Calculations on beryllium telluride in F$\bar{4}$3m with r²SCAN yield a hydrostatic piezoelectric coefficient of 0.0 pC/N, a largest piezoelectric shear coefficient of 4.8 pC/N, a largest coupling of a shear thickness vibration of 1.6 % and a sensing figure of a clamped film of 3.46 GV/m.
With r²SCAN, we obtain for ScFe$_{10}$Si$_{2}$ in C2/m a bulk modulus of 146 GPa.
With r²SCAN, we obtain for GdMn$_{3}$V$_{4}$O$_{12}$ in Im$\bar{3}$ (remark: the magnetic order is undecided) a net magnetic moment of 0.65 μB/atom.
Calculations on SrCuGe$_{3}$ in I4mm with r²SCAN yield a density of 6.15 g/cm³, an energy above competing phases of 42 meV/atom, a cohesive energy of 3.80 eV/atom and a states at Fermi level of 0.20 per eV per atom.
With r2SCAN+rVV10, we obtain for beta-germanium diselenide in P2$_{1}$/c a net magnetic moment of 0.00 μB/atom.
Calculations on Er$_{2}$Pt$_{2}$O$_{7}$ in Fd$\bar{3}$m with r²SCAN yield a shear modulus of 108 GPa and a Young's modulus of 277 GPa.
Calculations on Fe4Al in I4/m with r²SCAN yield a volume of 12.0 Å³/atom.
With HSE06, on the structure from r2SCAN+U, we obtain for Mg2VO3 in Immm an electronic permittivity of 3.68.
Calculations on Sr$_{2}$CoNiGe$_{2}$N in Cm with r²SCAN yield a density of 5.72 g/cm³, an energy above competing phases of 56 meV/atom, a cohesive energy of 4.18 eV/atom and a states at Fermi level of 0.50 per eV per atom.
Experiment gives Cu2CdSnSe4 (I-42m) a density of 5.77 g/cm³ (tetragonal). Calculations on stannite copper cadmium tin selenide with r2SCAN+rVV10 yield a density of 5.79 g/cm³, an energy above competing phases of 9 meV/atom, a cohesive energy of 3.42 eV/atom and a states at Fermi level of 0.00 per eV per atom.
With r2SCAN+rVV10, we obtain for LaIn$_{2}$Bi in P4/mmm a density of 8.52 g/cm³, an energy above competing phases of 19 meV/atom, a cohesive energy of 3.65 eV/atom and a states at Fermi level of 0.48 per eV per atom.
In experiments on GdScO3 (Pnma), the static permittivity is 23.8 (capacitance at room temperature). Calculations on gadolinium scandate in Pnma with HSE yield a static dielectric constant of 25.4.
Calculations on spinel MgSc$_{2}$Te$_{4}$ with r²SCAN yield a shear modulus of 17 GPa and a Young's modulus of 45 GPa.
With r²SCAN, we obtain for CaCrTeO$_{6}$ in P$\bar{3}$1c a shear modulus of 55 GPa and a Young's modulus of 142 GPa.
Calculations on Ba$_{3}$Sn$_{2}$O$_{7}$ in I4/mmm with r2SCAN+rVV10 yield a net magnetic moment of 0.00 μB/atom.
With r2SCAN+rVV10, we obtain for perovskite rubidium manganese fluoride in Pm$\bar{3}$m a net magnetic moment of 0.00 μB/atom.
Calculations on Th$_{2}$Se$_{5}$ in Pbcn with r2SCAN+rVV10 yield a formation energy of -1.80 eV/atom.
With a photodiode's simulation (drift-diffusion, with G0W0's gap, HSE06's carriers and r2SCAN+rVV10's spectrum), we obtain for KIrS$_{2}$ in R$\bar{3}$m (wavelength: 850, thickness: 1000, diameter: 20, bias: 1, gap: G0W0, bands: hse06) (remark: for evenly absorbed light, since the calculation absorbs none) a photodiode bandwidth of 3.942 GHz and a saturation current density of 666.6 A/cm².
With r²SCAN, we obtain for Sc$_{6}$Zr$_{2}$O in C2/m a density of 4.05 g/cm³, an energy above competing phases of 60 meV/atom, a cohesive energy of 4.92 eV/atom and a states at Fermi level of 1.09 per eV per atom.
Calculations on Sc$_{2}$ZrN$_{3}$ in C2/m with r²SCAN yield a volume of 11.6 Å³/atom.
With AMSET (r2SCAN's bands fitted to HSE06's, without spin-orbit coupling), we obtain for CaCuSF in P4/nmm (temperature: 300, bands: hse06, carriers: electrons, doping: 19) a Seebeck coefficient with 10¹⁹ electrons per cm³ at 300 K by AMSET of -159 μV/K, a peak power factor with electrons at 300 K by AMSET of 4.2 μW/(cm K²), a peak power factor with electrons at 300 K by AMSET along the best axis of 4.8 μW/(cm K²), a ratio of the best axis's peak power factor with electrons at 300 K by AMSET to the worst axis's at that doping of 1.6 and a peak figure of merit with electrons at 300 K for an assumed lattice of 0.10.
Calculations on CuNi$_{2}$SeO$_{6}$ in P1 with Boltzmann equation in the hybrid HSE06 (remark: without scattering by spins) yield a ratio of the best direction's lattice thermal conductivity to the worst's at 300 K by the Boltzmann equation in HSE06 of 1.32, a lattice thermal conductivity in its worst direction at 300 K by the Boltzmann equation in HSE06 of 6.51 W/(m K) and a mean lattice thermal conductivity in HSE06 at 300 K of 7.57 W/(m K).
Calculations on ordered Ga$_{0.5}$Al$_{0.5}$Sb in R3m with HSE yield a lattice thermal conductivity in its best direction at 300 K by the Boltzmann equation in HSE06 of 44.12 W/(m K).
With r²SCAN, we obtain for Mg2SnGeN4 in Pc (temperature: 300) a lattice thermal conductivity along c at 300 K by the Boltzmann equation in r2SCAN of 46.17 W/(m K).
With r2SCAN+rVV10, we obtain for CaHg4 in I4/m a formation energy of -0.35 eV/atom.
Calculations on Na3NbO4 in Pmn21 with r2SCAN+U yield a net magnetic moment of 0.00 μB/atom.
Calculations on magnesium hydroxyfluoride in Pnma with Boltzmann equation in r2SCAN+rVV10 yield a share of the lattice thermal conductivity that is tunnelling between modes at 300 K by the Boltzmann equation in r2SCAN of 6.23 %, a ratio of the best direction's lattice thermal conductivity to the worst's at 300 K by the Boltzmann equation in r2SCAN of 2.14, a lattice thermal conductivity in its worst direction at 300 K by the Boltzmann equation in r2SCAN of 7.26 W/(m K), a mean width of the phonons, as a share of their frequency, at 300 K by the Boltzmann equation in r2SCAN of 5.92 % and a mean lattice thermal conductivity at 300 K by the Boltzmann equation in r2SCAN of 10.66 W/(m K).
With r²SCAN, we obtain for GdCo$_{4}$B in P6/mmm a density of 8.99 g/cm³, an energy above competing phases of 44 meV/atom, a cohesive energy of 5.05 eV/atom and a states at Fermi level of 0.57 per eV per atom.
Calculations on the (001) surface of Sc3Ni2Zn9 in Immm (no spin) with r²SCAN yield a surface energy of 1.11 J/m2.
Calculations on Ga$_{2}$BiP in I$\bar{4}$2d with r2SCAN+rVV10 yield a lattice thermal conductivity along a at 300 K by the Boltzmann equation in r2SCAN of 13.12 W/(m K), a lattice thermal conductivity along b at 300 K by the Boltzmann equation in r2SCAN of 13.12 W/(m K), a lattice thermal conductivity along c at 300 K by the Boltzmann equation in r2SCAN of 10.81 W/(m K), a free path beyond which half of the heat is carried at 300 K by the Boltzmann equation in r2SCAN of 237.1 nm, a mean lattice thermal conductivity with one isotope of each element at 300 K by the Boltzmann equation in r2SCAN of 12.50 W/(m K) and a share of the heat-carrying phonons' scattering that is by four-phonon collisions at 300 K by the Boltzmann equation in r2SCAN of 12.7 %.
With r2SCAN, intrinsic part, bands filled at 300 K, we obtain for 1T-silicon ditelluride in P$\bar{3}$m1 a spin Hall conductivity in r2SCAN with the spin along its own flow of 64 ħ/e S/cm and a spin Hall conductivity in r2SCAN of 123 ħ/e S/cm.
Calculations on cobalt(III) phosphate in Cc with r2SCAN+U yield a density of 2.75 g/cm³ and an energy above competing phases of 68 meV/atom.